DFT results

crystal; space group; case; method; volume [Å^3/atom]; experiment
CrSn3 intermetallic; I4/mmm; -; DFT (PBEsol); 22.9; -
Sn3Se4 (tin selenide); C2/m; under an applied pressure of 4.5 GPa; DFT (r2SCAN); 25.8; -
Sr2YFeO6 (strontium yttrium iron oxide); Fm-3m; -; vdW-DF2; 13.9; -
SnSb2O6; C2/c; -; DFT (LDA); 12.5; -
PdPt3Al8 intermetallic; Pm-3m; -; SevenNet-l3i5 (machine-learned potential); 17.5; -
Au3Cu4Si; P4/mmm; at 9 GPa; DFT (r2SCAN); 13.3; -
LaY5Bi6 intermetallic; C2/m; under uniaxial strain of -0.8% in the [100] direction; PET-MAD-S 1.6 (machine-learned potential); 32.4; -
Ti2Sn; P63/mmc; -; DFT (PBEsol); 17.7; volume 17.81 Å³/atom (diffraction)
bcc La; -; under an applied pressure of 2 GPa; hybrid DFT (HSE06); 36.8; La (Fm-3m) at ambient pressure: volume 37.30 Å³/atom (diffraction)
CS2; Cmce; -; HSE06+D3; 29.5; -
ordered ZnS0.25Se0.75; Pmn2_1; -; DFT (PBEsol); 21.6; -
Co3Pt2Cu intermetallic; C2/m; -0.75% (001) biaxial strain; DFT (r2SCAN); 12.6; -